Calculated properties

Q: What does DFT (LDA) give for Sb substituting for Bi in La3Cu3Bi4 in I-43d (1 in 16)?
A: The theoretical widest gap near the Fermi level is 0.254 eV and the theoretical gap between filled and empty levels is 0.254 eV.

Q: What does DFT-HSE06 give for the point defect Sb_{Ru} in Ru2Ba3NaO9 in P63/mmc (1 in 4) (remark: not the ground state)?
A: The theoretical widest gap near the Fermi level is 1.220 eV, the theoretical gap between filled and empty levels is 0.157 eV, the net spin moment of the cell is 7 μB and the largest spin moment on one atom is 1.354 μB.

In the lab, undoped ZnTe (F-43m) shows a band gap of 2.26 eV.
Q: What does CAM-B3LYP give for the point defect Pt_{Zn} in cubic ZnTe (1 in 16) (remark: doubtful: the step to a band edge, which was taken from another method's bands, may not hold here)?
A: The theoretical widest gap near the Fermi level is 2.695 eV and the theoretical gap between filled and empty levels is 2.695 eV.

Q: What does DFT-PBEsol give for BiTl2ScS4 in P2/m?
A: The theoretical widest gap near the Fermi level is 0.389 eV and the theoretical gap between filled and empty levels is 0.389 eV.

Task: estimate the DFT-HSE06 result for half-Heusler NbIrGe in F-43m.
Answer: theoretical widest gap near the Fermi level 1.302 eV and theoretical gap between filled and empty levels 1.302 eV

Q: What does mTASK give for ZnSiO3 ilmenite?
A: The theoretical widest gap near the Fermi level is 5.941 eV and the theoretical gap between filled and empty levels is 5.941 eV.

Task: estimate the DFT-HSE06 result for In2Mg3O6 in R3m.
Answer: theoretical widest gap near the Fermi level 2.852 eV and theoretical gap between filled and empty levels 2.852 eV

Q: What does r2SCAN+D3(BJ) give for the point defect V_{La}⁰ (site 1 of 3) in LuLa3O6 in Pm (30-atom cell)?
A: The theoretical widest gap near the Fermi level is 2.964 eV and the theoretical gap between filled and empty levels is 0.968 eV.

Task: estimate the HSE12 result for the point defect Sc_{Ba} in RuLaBa2O6 in R-3 (1 in 6) (remark: not the ground state; doubtful).
Answer: theoretical widest gap near the Fermi level 1.078 eV

Q: What does GW (G0W0 from HSE06) give for a neutral Se-on-Te antisite in Hf2Se3Te in Pm (24-atom cell)?
A: The theoretical widest gap near the Fermi level is 0.850 eV and the theoretical gap between filled and empty levels is 0.850 eV.

Task: estimate the GW (G0W0 from r2SCAN) result for the point defect Pd_{Al} in rhombohedral AlBiO3 in R3c (1 in 8).
Answer: theoretical widest gap near the Fermi level 2.369 eV and theoretical gap between filled and empty levels 2.369 eV

Task: estimate the GW (G0W0 from r2SCAN) result for a neutral O vacancy (next to 3 Ge and 1 Mg) in Mg4Sn3Ge3O16 in P3m1 (26-atom cell).
Answer: theoretical widest gap near the Fermi level 4.105 eV and theoretical gap between filled and empty levels 4.105 eV

Task: estimate the DFT-PBEsol result for TlScNa2Cl6 in R3.
Answer: theoretical widest gap near the Fermi level 3.347 eV and theoretical gap between filled and empty levels 3.347 eV

Task: estimate the DFT (LDA) result for BiSn2Sb3Te8 in R3m.
Answer: theoretical widest gap near the Fermi level 0.246 eV and theoretical gap between filled and empty levels 0.246 eV

Q: What does r2SCAN+D3(BJ)-ATM give for a neutral Li vacancy (site 1 of 3) in Li5NbO5 in C2/c (44-atom cell)?
A: The theoretical widest gap near the Fermi level is 4.158 eV and the theoretical gap between filled and empty levels is 0.000 eV.

As measured, undoped ZnTiO3 (R-3) has a band gap of 3.1 eV.
Task: estimate the DFT-r2SCAN result for Re substituting for Zn in LiNbO3-type ZnTiO3 in R3c (1 in 8).
Answer: theoretical widest gap near the Fermi level 1.603 eV and theoretical gap between filled and empty levels 0.000 eV